First-principles data

[r2SCAN] scandium tellurate (space group P321, No. 150): mean atomic volume = 11.8 Å3/atom
[r2SCAN] Mo (space group Im-3m): mean atomic volume = 15.6 Å3/atom [observed: volume = 15.58 Å³/atom (diffraction)]